DFT results

According to HSE06@PBE, the (11-20) surface plane of Pb2STe (space group P3m1, no. 156) (8.6 Å thick film) has a computed minimum direct band gap of 1.434 eV.
According to r2SCAN0+D4, MgCdZn2O4 (magnesium cadmium zinc oxide) (space group Amm2, no. 38) has a computed minimum direct band gap of 3.205 eV.
At the PBE+D3 level, In3Ga2P5 (indium gallium phosphide) (space group I-4m2, no. 119) shows a computed minimum direct band gap of 0.693 eV.
As measured, Sb4S3Se3 (alloy, Pnma) has a band gap of 1.33 eV (nanostructure, optical absorption). At the HSE06@PBE level, a 2D form of Sb4S3Se3 (space group P2/m, no. 10) (3 monolayers) shows a computed minimum direct band gap of 0.513 eV.
According to optB88-vdW, a 2D form of HfSSe (space group P3m1, no. 156) (2 monolayers) has a computed minimum direct band gap of 1.557 eV.
According to PBE+D3, the (11-20) surface plane of Cd5STe4 (space group R3m, no. 160) (9.2 Å thick film) has a computed minimum direct band gap of 1.413 eV.
Experimentally, bulk Ta2O5 (Amm2) has a band gap of 4.0 eV (powder, diffuse reflectance). At the HSE06@PBE level, the (001) surface plane of B-Ta2O5 (8.0 Å thick film) shows a computed minimum direct band gap of 4.884 eV.
At the PBE0@PBE level, a 2D form of BiSbTe3 (space group R3m, no. 160) (2 monolayers) shows a computed minimum direct band gap of 1.172 eV.
At the PBE0@PBE level, a sheet of Sn3S4Se2 (space group C2/m) (2 layers) shows a computed minimum direct band gap of 2.261 eV.
As measured, ZnSe0.5Te0.5 (alloy, F-43m) has a band gap of 2.3 eV. At the HSE06@PBE level, Zn2SeTe (space group P3m1, no. 156) shows a computed minimum direct band gap of 1.317 eV.
At the DFT-r2SCAN level, the (001) surface plane of In2WO6 (indium tungsten oxide) (space group P42/mnm, no. 136) (4.8 Å thick film) shows a computed minimum direct band gap of 1.612 eV.
According to DFT-r2SCAN, a (001) surface slab of GeO2 (approximately 9 Å thick, with Se on the outermost O sites) has a computed minimum direct band gap of 1.585 eV.
According to GLLB-SC, Sc2Ge2S5 (space group P-3m1, no. 164) has a computed minimum direct band gap of 1.487 eV.
According to HSE06@PBE, GeSiO4 (space group Cmmm, no. 65) has a computed minimum direct band gap of 5.065 eV.
When bulk AlN (P63mc) is measured, the band gap is 6.02 eV (298 K, direct). At the DFT (LDA) level, the (10-10) surface plane of AlN (aluminum nitride) (10.8 Å thick film) shows a computed minimum direct band gap of 2.849 eV.
At the PBE0@PBE level, GeSi2N4 (space group P21/m, no. 11) shows a computed minimum direct band gap of 5.982 eV.
According to DFT-r2SCAN, ScSbSe2Te (space group R3m, no. 160) has a computed minimum direct band gap of 0.701 eV.
As measured, ZnS (F-43m) has a band gap of 3.6 eV (sphalerite). At the DFT-HSE06 level, zinc-blende ZnS (space group F-43m) shows a computed minimum direct band gap of 3.494 eV.
At the HSE06@PBE level, Al3P2As (space group Imm2, no. 44) shows a computed minimum direct band gap of 2.256 eV.
Measurements on bulk InAgS2 (chalcopyrite, I-42d) find a band gap of 1.87 eV (direct). At the DFT-PBE level, the (110) surface plane of chalcopyrite InAgS2 (8.4 Å thick film) shows a computed minimum direct band gap of 1.201 eV.
At the DFT-HSE06 level, a (110) surface slab of Ca2SrPBi (roughly 9 angstroms thick, using the ordered phase's crystallographic axes, outermost bismuth atoms replaced by antimony) shows a computed minimum direct band gap of 1.339 eV.
At the DFT-PBEsol level, the (11-20) surface plane of MgHgO2 (magnesium mercury oxide) (space group P3m1, no. 156) (10.1 Å thick film) shows a computed minimum direct band gap of 0.651 eV.
As measured, bulk PbS (rocksalt, Fm-3m) has a smallest direct gap of 0.41 eV (300 K, direct). At the DFT-HSE06 level, the (110) surface plane of galena (PbS) (space group Fm-3m, no. 225) (8.3 Å thick film) shows a computed minimum direct band gap of 1.988 eV.
At the PBEsol+D3(BJ) level, CaI2 (space group Pnnm) shows a computed minimum direct band gap of 3.454 eV.